At the AM05 level, SrGe2Br5Cl in No. 8 (remark: doubtful) shows an electron effective mass of 0.71 m_e. According to r2SCAN+rVV10, Al4PtGe in No. 123 has a formation energy of -0.5 eV/atom. According to HSE06, TiSe2 in No. 60 has a calculated band gap of 0.5 eV. In experiments on TiSe2 (1T, normal state (1x1x1), P-3m1), the band gap is 0.08 eV (300 K, ARPES). According to EV93, MgZn3O4 in Cmmm has a calculated smallest direct gap of 1.592 eV. In the lab, Mg0.25Zn0.75O (alloy, wurtzite, P63mc) shows a band gap of 3.8 eV (film, 300 K, optical absorption). At the HSE06 level, AuMnSc2C in No. 123 (at 4 gigapascals) (remark: not the ground state) shows a calculated band gap of 0.0 eV. According to PBEsol+DMFT, Nb2CrTaV2C6 in No. 5 (remark: not the ground state) has a largest lasting moment of a d shell in the paramagnet of 0.776 μB, a largest instantaneous moment of a d shell of 2.062 μB and a mass enhancement of the quasiparticles of 1.408. At the PET-OMat-S (machine-learned potential) level, Pd ((110) in-plane biaxial strain of +1.6%) shows a volume of 16 Å³/atom. When unstrained Pd (Fm-3m) is measured, the volume is 14.71 Å³/atom (diffraction). At the r²SCAN level, Al3In2As3P2 in No. 160 (at 1.5 gigapascals) shows a lowest optical phonon at the zone centre (negative if imaginary) of 42.62 cm⁻¹, a mean electronic relative permittivity of 8.685 and a long-wavelength refractive index (mean over directions) of 2.947. According to PET-OMAD-S (machine-learned potential), SnCdF6 in No. 225 (at 16 gigapascals) has a volume of 16 Å³/atom. When SnCdF6 (R-3) at ambient pressure is measured, the volume is 15.06 Å³/atom (diffraction). According to HSE06, Zn2CuAu in No. 59 has a volume of 15 Å³/atom. Experiment gives Zn2CuAu (Fm-3m) a volume of 14.26 Å³/atom (diffraction). At the SCAN level, Al2RuHf in No. 216 shows a volume of 16 Å³/atom. At the MS2 level, GaAlCO in No. 25 (remark: doubtful: it includes the strain energy of another functional's geometry) shows an energy of mixing from Al2CO and Ga2CO in the P-4m2 structure of -8.870 meV/atom.